When Ti5In3 (Cmmm) is calculated with r2SCAN (remark: without LO-TO splitting), the ω_max(Γ) is 265 cm^-1.

We ran PBEsol on kesterite Ag2ZnSiS4 (uniaxially strained by +1.6% along [110], zero transverse strain) (remark: without LO-TO splitting) and found that its ω_max(Γ) is 479 cm^-1.

We ran r2SCAN on monoclinic PbCd3Se2S2 (C2, No. 5) (applied [001]–[010] shear of +1.5%) (remark: without LO-TO splitting) and found that its ω_max(Γ) is 285 cm^-1.

We ran PBEsol on monoclinic RbAgAlF6 (C2, No. 5) (remark: without LO-TO splitting) and found that its ω_max(Γ) is 603 cm^-1.

We ran PET-OMAD-S (machine-learned potential) on PbSnSSe (R3m) (at 2 GPa) (remark: without LO-TO splitting) and found that its ω_max(Γ) is 222 cm^-1.

We ran HSE06 on monoclinic LaBrClI (Pm, No. 6) (applied [100]–[010] shear of +1.12%) (remark: without LO-TO splitting) and found that its ω_max(Γ) is 207 cm^-1.

We ran PET-OMAD-S (machine-learned potential) on InSnSb (P63mc) (+2.4% uniaxial strain along [0001], other dimensions held) (remark: without LO-TO splitting) and found that its ω_max(Γ) is 129 cm^-1.

When Sc2Ti2BiSb (I4mm) is calculated with HSE06 (remark: without LO-TO splitting), the ω_max(Γ) is 263 cm^-1.

When YFe2Ga2C (P4/mmm) is calculated with PET-OMat-S (machine-learned potential) (remark: without LO-TO splitting), the ω_max(Γ) is 524 cm^-1.

We ran HSE06 on hexagonal dimanganese nitride (P6_3/mmc, No. 194) (at p = 6 GPa) (remark: without LO-TO splitting) and found that its ω_max(Γ) is 644 cm^-1.

When Li2CdI4 (P-42m) is calculated with r2SCAN (remark: without LO-TO splitting), the ω_max(Γ) is 297 cm^-1.

We ran PET-MAD-S 1.6+D3(BJ) (machine-learned potential) on Zr3S2Se4 (P-3m1) (remark: without LO-TO splitting) and found that its ω_max(Γ) is 323 cm^-1.

When cubic TaMoNiAl (F-43m, No. 216) is calculated with EAM (force field) (remark: without LO-TO splitting), the ω_max(Γ) is 237 cm^-1.

When hexagonal Zr2N2Se (P6_3/mmc, No. 194) (at p = 8 GPa) is calculated with HISS (remark: without LO-TO splitting), the ω_max(Γ) is 713 cm^-1.

When cubic germanium tetrafluoride (I-43m, No. 217) is calculated with LDA (remark: without LO-TO splitting), the ω_max(Γ) is 727 cm^-1.

We ran EAM (force field) on cubic TiNi2 (Fd-3m, No. 227) (uniaxially strained by -1.6% along [001]) (remark: without LO-TO splitting) and found that its ω_max(Γ) is 408 cm^-1.

We ran r2SCAN+D3(BJ) on orthorhombic H5NBr2 (Imm2, No. 44) (remark: without LO-TO splitting) and found that its ω_max(Γ) is 3289 cm^-1.

When orthorhombic YSO (Cmce, No. 64) is calculated with r2SCAN (remark: without LO-TO splitting), the ω_max(Γ) is 572 cm^-1.

We ran r2SCAN on monoclinic BaAsH (P2_1/m, No. 11) (remark: without LO-TO splitting) and found that its ω_max(Γ) is 1993 cm^-1.

We ran HSE06 on orthorhombic ZnRuGa (Pmmm, No. 47) (remark: without LO-TO splitting) and found that its ω_max(Γ) is 301 cm^-1.

When tetragonal Ag2CdSnTe4 (I-42m, No. 121) is calculated with r2SCAN (remark: without LO-TO splitting), the ω_max(Γ) is 182 cm^-1.

We ran r2SCAN on orthorhombic Cu5Ge (Cmmm, No. 65) (using the Cu5Si cell parameters) (remark: without LO-TO splitting) and found that its ω_max(Γ) is 256 cm^-1.

We ran PET-OMAD-S (machine-learned potential) on trigonal Cu2Sn3 (P-3m1, No. 164) (remark: without LO-TO splitting) and found that its ω_max(Γ) is 160 cm^-1.

When Ga3Al4P3As4 (R3m) is calculated with r2SCAN (remark: without LO-TO splitting), the ω_max(Γ) is 450 cm^-1.

We ran PBEsol on rhombohedral ordered Hg0.6Zn0.4S (R3m, No. 160) (remark: without LO-TO splitting) and found that its ω_max(Γ) is 329 cm^-1.

When tetragonal ordered Sc0.5In0.5N (P4/nmm, No. 129) is calculated with HSE06 (remark: without LO-TO splitting), the ω_max(Γ) is 617 cm^-1.

When infinite-layer CaCuO2 (biaxially strained by +1% in the (100) plane) is calculated with SOGGA (remark: without LO-TO splitting), the ω_max(Γ) is 625 cm^-1. In the lab, CaCuO2 (infinite-layer, P4/mmm) shows a highest zone-centre phonon of 573 cm⁻¹ (film, 300 K, infrared reflectivity).

When orthorhombic InGa3AsBi3 (Amm2, No. 38) (biaxially strained by +0.5% in the (001) plane) is calculated with PBEsol (remark: without LO-TO splitting), the ω_max(Γ) is 211 cm^-1.

We ran r2SCAN on B2 PdIn (uniaxially strained by +1.6% along [110]) (remark: without LO-TO splitting) and found that its ω_max(Γ) is 146 cm^-1.

When Sc3CoIn2 (P4/mmm) is calculated with HSE06 (remark: without LO-TO splitting), the ω_max(Γ) is 263 cm^-1.

We ran PBEsol on rhombohedral LuGaAl2O6 (R3m, No. 160) (remark: without LO-TO splitting) and found that its ω_max(Γ) is 714 cm^-1.

When tetragonal KNa2VO4 (I-42m, No. 121) (at p = 7.5 GPa) is calculated with PBEsol (remark: without LO-TO splitting), the ω_max(Γ) is 842 cm^-1.